Calculated properties

hybrid DFT (HSE06) predicts that Mg3Pd4Ga2 (P-3m1) has a calculated VBM–CBM gap of 0.00 eV. DFT (PBEsol) predicts that AlBaCuF<sub>6</sub> (P312) (pressure: 1.5 GPa) has a calculated VBM–CBM gap of 1.07 eV. DFT (r2SCAN) predicts that Co<sub>2</sub>FeIn<sub>2</sub>Ir<sub>2</sub>Mn (P-4m2) (ordered P-4m2 structure with 33% unlike-atom pairs) has a calculated VBM–CBM gap of 0.00 eV. hybrid DFT (HSE06) gives Au<sub>3</sub>Cu<sub>7</sub> (C2/m) (+1.2% [100] uniaxial strain) a calculated VBM–CBM gap of 0.00 eV. hybrid DFT (HSE06) predicts that B<sub>6</sub>Y (Pm-3m) ((110)-plane biaxial strain: +2%, cell clamped out of plane) has a calculated VBM–CBM gap of 0.00 eV. DFT-LDA gives Ga3AlAs3Sb (R3m) a calculated VBM–CBM gap of 0.00 eV. hybrid DFT (HSE06) predicts that Mo<sub>2</sub>O<sub>8</sub>PbSr (I-4) (+1.6% strain along [001], no Poisson relaxation) has a calculated VBM–CBM gap of 4.47 eV. rVV10 predicts that C8H6Br4 (P-1) (at 4 GPa) has a calculated VBM–CBM gap of 2.48 eV. hybrid DFT (HSE06) gives AsS<sub>2</sub>SeTl<sub>3</sub> (Cm) a calculated VBM–CBM gap of 1.43 eV. hybrid DFT (HSE06) predicts that BiC<sub>2</sub>Sb<sub>3</sub>Y<sub>8</sub> (Amm2) has a calculated VBM–CBM gap of 0.00 eV. PBEsol+DMFT predicts that AlNi<sub>2</sub>Pd (P4/mmm) has a calculated VBM–CBM gap of 0.00 eV. HISS gives GaInMgO<sub>4</sub> (R3m) a calculated VBM–CBM gap of 4.87 eV. HSEsol gives a sheet of HfZrS2Te2 (+1% uniaxial strain in its plane, at right angles to a shortest lattice vector) a calculated VBM–CBM gap of 0.00 eV. hybrid DFT (HSE06) gives Sr2RhCdN (P4/mmm) (+2% uniaxial strain along [001]) a calculated VBM–CBM gap of 0.00 eV. OFR2 gives MoCoGe (Pnma) (on the lattice of NbCoGe) a calculated VBM–CBM gap of 0.00 eV. DFT (r2SCAN) predicts that MnPt7 (Cmmm) (-1.5% biaxial strain in the (001) plane) has a calculated VBM–CBM gap of 0.00 eV. DSH predicts that BeP<sub>2</sub> (P2<sub>1</sub>/c) ((010) in-plane biaxial strain of -0.5%) has a calculated VBM–CBM gap of 1.76 eV. DFT (r2SCAN) predicts that As<sub>2</sub>CoRh (Pmn2<sub>1</sub>) has a calculated VBM–CBM gap of 0.00 eV. DFT (r2SCAN) gives Fe<sub>5</sub>NiPt<sub>4</sub> (P4/mmm) (-0.75% [001] uniaxial strain) a calculated VBM–CBM gap of 0.00 eV. DD-RSH-CAM predicts that C26H18N4Ni (Cmc21) (at 3 GPa) has a calculated VBM–CBM gap of 2.61 eV. hybrid DFT (HSE06) predicts that Ge<sub>2</sub>PbPt<sub>2</sub> (P6<sub>3</sub>/mmc) has a calculated VBM–CBM gap of 0.00 eV. hybrid DFT (HSE06) gives As<sub>4</sub>HfNi<sub>3</sub>PdTi<sub>2</sub> (Pm) a calculated VBM–CBM gap of 0.00 eV. TASK gives beta-MoB (Cmcm) (+0.5% biaxial strain in the (100) plane) a calculated VBM–CBM gap of 0.00 eV. As measured, unstrained MoB (β, Cmcm) has a band gap of 0 eV (metallic, no gap). hybrid DFT (HSE06) predicts that Hg<sub>2</sub>Mg<sub>6</sub>S<sub>7</sub>Se (P3m1) (fixed Hg<sub>2</sub>Cd<sub>6</sub>S<sub>7</sub>Se cell) has a calculated VBM–CBM gap of 1.93 eV. rev-vdW-DF2 predicts that MoReS<sub>4</sub> (P-6m2) (pressure: 0.5 GPa) has a calculated VBM–CBM gap of 0.00 eV. hybrid DFT (HSE06) gives IrMn<sub>3</sub>RhSe<sub>8</sub> (Cm) (pressure: 2 GPa) (remark: not the ground state) a calculated VBM–CBM gap of 0.00 eV. DFT (r2SCAN) predicts that Mg8Pt4Pd2ZnAu (P2/m) has a calculated VBM–CBM gap of 0.00 eV. hybrid DFT (HSE06) predicts that CsNa<sub>2</sub>RbSSe (C2) has a calculated VBM–CBM gap of 3.10 eV. hybrid DFT (HSE06) gives Cu<sub>2</sub>LaS<sub>4</sub>Y (I-4m2) a calculated VBM–CBM gap of 1.57 eV. hybrid DFT (HSE06) gives MgLa3O (Pm-3m) (+2% uniaxial strain along [001], other dimensions held) a calculated VBM–CBM gap of 0.00 eV. WC predicts that triclinic CuO<sub>4</sub>W (P-1) ((001) in-plane biaxial strain of +1.2%) has a calculated VBM–CBM gap of 0.00 eV. As measured, unstrained CuO4W (triclinic, wolframite-related, P-1) has a band gap of 2.3 eV (300 K, optical absorption). HSE12 gives C<sub>10</sub>H<sub>8</sub>As<sub>3</sub>O<sub>6</sub>V (C2) a calculated VBM–CBM gap of 2.79 eV.